When Ba7ZnTa32O88 [P312] is calculated with HSE, the calculated band gap is 4.86 eV. We ran GW (G0W0@r2SCAN) on zircon-type ScPO4 [I41/amd] (start: r²SCAN) and found that its calculated band gap is 8.02 eV. Experimentally, it has a band gap of 7.2 eV. We ran HSE on SSe₂Tl₂ [Cmc2₁, orthorhombic] and found that its calculated band gap is 0.82 eV. We ran TASK on SrYScTe4 [Pnma] and found that its calculated band gap is 1.49 eV. When Al₂InN₃ [Cmc2₁, orthorhombic] is calculated with DD-RSH-CAM with spin-orbit coupling, the calculated band gap is 4.05 eV. When Al₂O₇Sn₂ [C2/c, monoclinic] is calculated with HSE, the calculated band gap is 4.03 eV. When NiPTe3 [C2/m] is calculated with HSE, the calculated band gap is 0.80 eV. When Ca₂O₄Ti [I4/mmm, tetragonal] is calculated with HSE, the calculated band gap is 3.45 eV. We ran HSE on AgScSe₂ [R3m, rhombohedral] and found that its calculated band gap is 1.67 eV. We ran HSE on VIn31P32 [P-43m] and found that its calculated band gap is 1.64 eV. We ran HSE on N₄Sr₃W [Pmn2₁, orthorhombic] and found that its calculated band gap is 3.13 eV. When GeSc₂Te₄ [R3̄m, rhombohedral] is calculated with HSE, the calculated band gap is 1.25 eV. When CdCu₂O₄ [I4₁/a, tetragonal] is calculated with DD-r2SCANH with spin-orbit coupling, the calculated band gap is 1.43 eV. We ran r²SCAN on LiNb₈O₁₀ [I4₁/amd, tetragonal] and found that its calculated band gap is 0.00 eV. When BaH₆Li₂Sr [Fm3̄m, cubic] is calculated with G0W0 with spin-orbit coupling, the calculated band gap is 4.10 eV. When KNaNdO₅Ta [P4/nmm, tetragonal] is calculated with HSE (remark: 4f levels left out), the calculated band gap is 4.99 eV. We ran HSE on antipolar orthorhombic zirconium(IV) oxide and found that its calculated band gap is 5.38 eV. In the lab, ZrO2 (phase not stated) shows a band gap of 5.8 eV (indirect). We ran r²SCAN on Cd₄HgS₅ [R3m, rhombohedral] and found that its calculated band gap is 0.94 eV. When CdS₄Zn₃ [I4̄2m, tetragonal] is calculated with HSE, the calculated band gap is 2.99 eV. Experiment gives Cd0.25Zn0.75S (alloy, P63mc) a band gap of 3.2 eV (film, optical absorption). When calcium scandium oxide [Cmcm, orthorhombic] is calculated with r²SCAN, the calculated band gap is 3.32 eV. We ran r2SCAN+rVV10 on AgCuSiTe₃ [P2₁/m, monoclinic] and found that its calculated band gap is 0.00 eV. When BiDy₃O₃ [C2/m, monoclinic] is calculated with r2SCAN+rVV10 (remark: 4f levels left out), the calculated band gap is 0.46 eV. We ran HSE on As₂CaP [P1̄, triclinic] and found that its calculated band gap is 0.17 eV. We ran r2SCAN+U on Mg₂MoO₄ [Pbca, orthorhombic] and found that its calculated band gap is 1.30 eV.